* trigonal La2Zn6In [P-3m1]: r²SCAN number of 5d electrons per lanthanum atom in filled states 2.8, normalized first moment of the occupied La 5d projected density of states about E_F -2.04 eV, number of 4f electrons per lanthanum atom in filled states 0.2, normalized first moment of the occupied La 4f projected density of states about E_F -1.30 eV, number of 3d electrons per zinc atom in filled states 10, normalized first moment of the occupied Zn 3d projected density of states about E_F -7.45 eV
* rhombohedral Ac2PbAt2 [R-3m]: r2SCAN shifted to the HSE06 gap + spin-orbit coupling calculated blueshift of the absorption onset from the bandgap 0.32 eV, direct absorption onset at α = 10 μm⁻¹ 0.76 eV, absorption coefficient at 589 nm from direct transitions 17 per μm, maximum theoretical PV efficiency for a 0.5-micrometer-thick absorber (direct absorption only) 5.5 %
* trigonal HgCr2O7 [P3_2]: r2SCAN+rVV10 shifted to the HSE06 gap static refractive index n(0) 2.26, high-frequency relative permittivity 5.11, real part of the complex refractive index at 589 nm 2.39, long-wavelength birefringence 0.040, birefringence at 589 nm 0.035, Abbe number 13
* monoclinic Ca4IrGa [C2/c]: r²SCAN plasma frequency 2.13 eV, rms band velocity at the Fermi level 3.71 ×10⁵ m/s, product of electrical resistivity ρ and carrier mean free path λ 43.2 ×10⁻¹⁶ Ω m², minimum plasma frequency 1.95 eV, highest plasma frequency ω_p in any direction 2.41 eV, ρλ product along the best axis 35.0 ×10⁻¹⁶ Ω m²
* ZnNi2AsO6 [P1]: r2SCAN+U formation energy -1.35 eV per atom
* rhombohedral SrAgAuIn [R3m]: r²SCAN principal EFG component V_zz at the Sr site -3.37 ×10²¹ V/m², EFG asymmetry parameter η at the Sr site 0.00, Sr quadrupolar coupling constant C_Q (absolute value) 24.9 MHz, highest zero-field quadrupole resonance frequency of the Sr nuclei 4.15 MHz, principal EFG component V_zz at the Ag site 11.2 ×10²¹ V/m², EFG asymmetry parameter η at the Ag site 0.00
* trigonal Sc3Rh2Ir [P-3m1]: r²SCAN minimum Sc–Ir interatomic distance 2.77 Å, minimum Sc–Rh interatomic distance 2.77 Å
* tetragonal CaCuP [I4_1md]: HSE06 calculated band gap E_g 0.11 eV [lab value: CaCuP (hexagonal, planar Cu-P sheets, P63/mmc): optical gap 2.5 eV (film, optical transmission and reflection)]
* monoclinic SrPd2Al8 [C2/m]: r²SCAN number of 4d electrons per palladium atom in filled states 9.3, normalized first moment of the occupied Pd 4d projected density of states about E_F -4.28 eV, number of 3p electrons per aluminum atom in filled states 2.2, normalized first moment of the occupied Al 3p projected density of states about E_F -3.41 eV
* orthorhombic V12NiAl3 [Pmmm]: r²SCAN Ni local moment 0.14 μ_B
* tetragonal Rb2Hg2PdI4 [I4/mmm]: r2SCAN+rVV10 volume 35.2 Å³/atom
* tetragonal Ta5Rh4Ir [P4/mmm]: r²SCAN (remark: metallic, and in good metals electrons carry most of the heat) bulk-to-shear modulus ratio 2.83, longitudinal sound velocity 4.93 km/s, shear sound velocity 2.41 km/s, v_m 2.71 km/s, Θ_D 323 K, minimum lattice contribution to the thermal conductivity 0.87 W m-1 K-1
* orthorhombic Ru3PdAl4 [Pmmm]: r²SCAN real part ε_1 of the complex permittivity for 633 nm light 3.1, imaginary dielectric function ε_2(633 nm) 12
* ZnMnRuO6 [P42nm]: r²SCAN mean local plus induced spin moment per Mn atom 2.75 μ_B, mean local plus induced spin moment per Ru atom 1.57 μ_B
* monoclinic AsSeI [P2_1/c]: r2SCAN+rVV10 bulk-to-shear modulus ratio 1.65, longitudinal sound velocity 2.29 km/s, shear sound velocity 1.33 km/s, v_m 1.47 km/s, Θ_D 141 K, minimum lattice contribution to the thermal conductivity 0.28 W m-1 K-1
* trigonal HfCu2As2 [P-3m1]: r²SCAN (remark: metallic, and in good metals electrons carry most of the heat) bulk-to-shear modulus ratio 2.54, longitudinal sound velocity 4.54 km/s, shear sound velocity 2.31 km/s, v_m 2.59 km/s, Θ_D 300 K, minimum lattice contribution to the thermal conductivity 0.77 W m-1 K-1